Computed values

1. BaMoSe₃ (space group P6₃/mmc, hexagonal), under 2 GPa: MACE-MPA-0 (machine-learned potential) average volume per atom 24 Å^3/atom
2. CaPdCuGa₂ (space group I-4m2, tetragonal), under 5 GPa: PET-OMAD-S (machine-learned potential) average volume per atom 17 Å^3/atom
3. Ba₂SrO₃ (space group C2/m, monoclinic), C2 site ordering: SevenNet-0 (machine-learned potential) average volume per atom 21 Å^3/atom
4. wurtzite ZnTe (space group P63mc), -1% uniaxial strain along [11-20]: AM05 average volume per atom 28 Å^3/atom [experimental value: unstrained ZnTe (P63mc): volume 27.59 Å³/atom (diffraction)]
5. FeAlSn (space group I4mm, tetragonal): SCAN average volume per atom 15 Å^3/atom
6. Ag3Cd2BiO6 (space group C2/m): HSE06 average volume per atom 16 Å^3/atom
7. VCo4Ga3 (space group Cmcm): r²SCAN average volume per atom 12 Å^3/atom
8. Zr₃AlP (space group Cmcm, orthorhombic): HSEsol average volume per atom 20 Å^3/atom
9. SrHOCl (space group C2/m): r²SCAN average volume per atom 19 Å^3/atom
10. Sr2CoWO6 (space group Fm-3m): PET-OMat-S (machine-learned potential) average volume per atom 13 Å^3/atom [experimental value: Sr2CoWO6 (P21/c): volume 12.39 Å³/atom (diffraction)]
11. RhNi₃Cu₄ (space group I4/mmm, tetragonal): MACE-MPA-0 (machine-learned potential) average volume per atom 12 Å^3/atom
12. TiNiAl₄ (space group F222, orthorhombic): r²SCAN average volume per atom 15 Å^3/atom